Computed values

HfIn₂MgSe₄ (space group P3̄m1)
functional: PBEsol
computed band gap: 0.00 eV

AlLiO₈W₂ (space group P2)
functional: PBE
computed band gap: 3.04 eV

AuNiSn₈ (space group C222), -2.25% uniaxial strain along [010], other dimensions held
functional: PBEsol
computed band gap: 0.00 eV

Hg₄Ni (space group Im3̄m)
functional: r²SCAN
computed band gap: 0.00 eV

Si2GeO6 (space group C222), +3% biaxial strain in the (001) plane, other dimensions held
functional: PBE
computed band gap: 3.98 eV

BiInPd₄Y₄ (space group P4/m)
functional: LAK
computed band gap: 0.00 eV

dolomite C₂CaMgO₆ (space group R3̄)
functional: PBE0@PBE
computed band gap: 8.06 eV

Cr2Au (space group I4/mmm), on the lattice of Cr2Tl
functional: optB88-vdW
computed band gap: 0.00 eV

La2YAl3O9 (space group P-3m1), +1.6% uniaxial strain along [11-20], other dimensions held
functional: PBE0@PBE
computed band gap: 5.56 eV

BaCd₂PSb (space group P3m1)
functional: LDA
computed band gap: 0.00 eV

MgZnO2 (space group P3m1), +3.6% biaxial strain in the (0001) plane, other dimensions held
functional: GW (G0W0@PBE)
computed band gap: 3.04 eV
measured: MgZnO2 (alloy, P63mc): band gap = 4.5 eV (film)

O₆Pb₂SnTi (space group P4mm)
functional: B3LYP
computed band gap: 3.65 eV

potassium chloride
functional: HSE06@PBE
computed band gap: 6.55 eV
measured: band gap = 8.7 eV

AsGaSe2Te (space group R3m), on the lattice of InGaSe2Te
functional: PBE+D3(BJ)
remark: doubtful: the gap is so narrow that the bands may be crossed or inverted
computed band gap: 0.13 eV

Mo₃N₄Ta (space group R3̄m), at 6 GPa
functional: r²SCAN
computed band gap: 0.00 eV

Ge₃N₈Si₃ (space group P6̄), +3% biaxial strain in the (0001) plane
functional: PBE0@PBE
computed band gap: 4.69 eV

LiLaTi2O6 (space group P4/mmm)
functional: LDA
computed band gap: 1.95 eV

HfZrO4 (space group P-4m2)
functional: WC
computed band gap: 4.21 eV

MoS₈Sn₃ (space group R3̄m)
functional: HSE06
remark: doubtful: a missing or small moment may come from starting with too little spin, or none
computed band gap: 0.00 eV

Ba₄KOSb₃ (space group I4/mcm), -0.75% biaxial strain in the (010) plane
functional: r²SCAN
computed band gap: 1.31 eV

Mo₂SSe₃ (space group P6̄m2), -1.5% biaxial strain in the (0001) plane
functional: MS2
computed band gap: 0.53 eV

AsK₂SbSn₂ (space group P3m1), +2% uniaxial strain along [1-100]
functional: LDA
computed band gap: 0.20 eV

WMo3Se8 (space group Pmm2), +1.5% biaxial strain in the (010) plane
functional: GFN1-xTB (tight binding)
remark: doubtful: it relaxed to a cell whose proportions differ from the given one's by over 8%
computed band gap: 0.90 eV

HfN₂Zr (space group C2/m), +3% uniaxial strain along [001], other dimensions held
functional: PBE
computed band gap: 0.00 eV